{"formula": "Rh3Cu2Pd", "sg": "P-62m", "xc": "GGA-PBE", "theoretical energy band gap [eV]": 0.00}
{"formula": "Cu2SnS3", "sg": "Cc", "case": "(010) surface, 5.7 Å film", "xc": "GGA-PBEsol", "theoretical energy band gap [eV]": 0.00}
{"formula": "zinc-blende GaN", "sg": "F-43m", "xc": "PBE0@PBE", "theoretical energy band gap [eV]": 3.39, "expt.": "band gap 3.3 eV (zincblende, 0 K)"}
{"formula": "Nb2TaC3", "sg": "No. 164", "case": "(10-10)-oriented surface, 10.9 Å film", "xc": "GGA-PBE", "theoretical energy band gap [eV]": 0.00}
{"formula": "NbC", "sg": "No. 216", "case": "(110)-oriented surface, 8.5 Å film", "xc": "GGA-PBEsol", "theoretical energy band gap [eV]": 0.00, "expt.": "bulk NbC (phase not stated): band gap 0 eV (a metal, no gap)"}
{"formula": "Al", "sg": "Fm-3m", "case": "(111) surface, 20.9 Å film", "xc": "DFT-LDA", "theoretical energy band gap [eV]": 0.00, "expt.": "bulk Al (Fm-3m): band gap 0 eV (a metal, no gap)"}
{"formula": "HgZnSSe", "sg": "No. 156", "case": "(11-20)-oriented surface, 8.3 Å film", "xc": "HSE06 hybrid DFT", "theoretical energy band gap [eV]": 2.24}
{"formula": "beta-ThCl4", "case": "(110)-oriented surface, 17.9 Å film", "xc": "r²SCAN+rVV10", "theoretical energy band gap [eV]": 4.08}
{"formula": "hexagonal ZnS", "xc": "PBE0@PBE", "theoretical energy band gap [eV]": 3.96, "expt.": "band gap 3.91 eV (2H, 2 K, gap at Gamma)"}
{"formula": "VIr", "case": "(110) surface slab, about 8 Å thick, with Rh for the outermost Ir", "xc": "GGA-PBEsol", "theoretical energy band gap [eV]": 0.00}
{"formula": "ZnSrPF", "sg": "No. 129", "case": "(100)-oriented surface, 4.0 Å film", "xc": "vdW-DF2", "theoretical energy band gap [eV]": 1.32}
{"formula": "InAl2GaO6", "sg": "No. 6", "xc": "GGA-PBEsol", "theoretical energy band gap [eV]": 2.50}
{"formula": "Li2TaNbO6", "sg": "R3", "xc": "GGA-PBEsol", "theoretical energy band gap [eV]": 3.49}
{"formula": "Zn4CdS4Se", "sg": "No. 160", "xc": "GGA-PBE", "theoretical energy band gap [eV]": 0.69}
{"formula": "Ni2AuInBi", "sg": "P3m1", "case": "(11-20) surface, 8.7 Å film", "xc": "GGA-PBEsol", "theoretical energy band gap [eV]": 0.00}
{"formula": "KNO3-IV", "case": "(010)-oriented surface, 7.9 Å film", "xc": "DFT-LDA", "theoretical energy band gap [eV]": 2.37}
{"formula": "Hf2CN", "sg": "No. 123", "case": "(110)-oriented surface, 9.1 Å film", "xc": "LDA (VWN)", "theoretical energy band gap [eV]": 0.00}
{"formula": "Fe2As", "sg": "No. 129", "xc": "r2SCAN meta-GGA", "theoretical energy band gap [eV]": 0.00, "expt.": "band gap 0 eV (metallic, no gap)"}
{"formula": "insoluble anhydrite (CaSO4)", "case": "(001)-oriented surface, 14.0 Å film", "xc": "GGA-PBEsol", "theoretical energy band gap [eV]": 5.60}
{"formula": "BeNi3Al2", "sg": "Cmmm", "case": "(010) surface, 18.0 Å film", "xc": "GGA-PBE", "theoretical energy band gap [eV]": 0.00}
{"formula": "cubic SnTe", "xc": "mBJ", "theoretical energy band gap [eV]": 0.27, "expt.": "band gap 0.18 eV"}
{"formula": "rock-salt LiCl", "sg": "Fm-3m", "case": "(110) surface, 9.0 Å film", "xc": "MS2", "theoretical energy band gap [eV]": 5.54, "expt.": "bulk LiCl (Fm-3m): band gap 9.4 eV"}
{"formula": "Zn2Mg3CdSe6", "sg": "No. 156", "xc": "DFT-LDA", "theoretical energy band gap [eV]": 1.21}
{"formula": "Li3SbSe3", "sg": "No. 148", "xc": "WC", "theoretical energy band gap [eV]": 1.64}